DFT results

We ran r2SCAN meta-GGA on ZnTiN2 (zinc titanium nitride) (I-42d, No. 122) and found that its density is 4.906 g/cm³, its mean distance to the nearest neighbour is 1.952 Å, its lattice constant a is 4.576 Å, its lattice constant c is 9.132 Å and its mean distance from the Ti site to its 4 nearest neighbours is 1.922 Å.

When CaNbP (P4/nmm, No. 129) is calculated with DFT-LDA (remark: doubtful: it includes the strain energy of another functional's geometry), the energy of formation is -0.89 eV/atom.

We ran r2SCAN meta-GGA on Ga5As4Sb (Imm2) (on the lattice of Al5As4Sb) and found that its computed smallest direct gap is 0.453 eV.

In experiments on InBiO3 (Pnma), the static permittivity is 45 (film, impedance analyser). When InBiO3 (R-3, No. 148) (at 2 GPa) is calculated with r2SCAN meta-GGA, the static permittivity is 26.4.

When Cd3Zn2S4Te (R3m, No. 160) is calculated with r2SCAN meta-GGA (remark: without LO-TO splitting), the top optical phonon is 327 cm-1.

When CuAg4Sn (C2/m, No. 12) is calculated with DFT-LDA (remark: doubtful: it includes the strain energy of another functional's geometry), the energy of formation is 0.06 eV/atom.

When MoPt (P4/nmm, No. 129) is calculated with DFT-LDA, the density of states within about 0.2 eV of the Fermi level is 0.577 states/eV per atom and the mean Fermi velocity is 5.697 10⁵ m/s.

We ran optPBE-vdW on Hf3SeS5 (R3, No. 146) and found that its mean electron mass is 0.60 m_e.

In experiments on LaNbO4 (C2/c), the optical gap is 4.35 eV (from a fit that allows for excitons, at an unstated temperature, by diffuse reflectance, on a powder). We ran r2SCAN+SOC on tetragonal lanthanum niobate (+1.5% uniaxial strain along [001]) and found that its computed smallest direct gap is 4.780 eV.

In experiments on unstrained LiNbO3 (R-3), the volume is 11.26 Å³/atom (diffraction). We ran r2SCAN meta-GGA on ilmenite LN (-1% biaxial strain in the (11-20) plane) and found that its volume is 11.0 Å³/atom.

We ran vdW-DF2 on In2Ga2PAs3 (P3m1) (+3.6% uniaxial strain along [0001]) and found that its energy relative to the unstrained cell is 9.814 meV/atom and its uniaxial stress, positive in tension is 2.952 GPa.

When YScF6 (Fm-3m, No. 225) is calculated with DFT-LDA (remark: doubtful), the hole mass (harmonic mean over directions) is 3.749 m_e.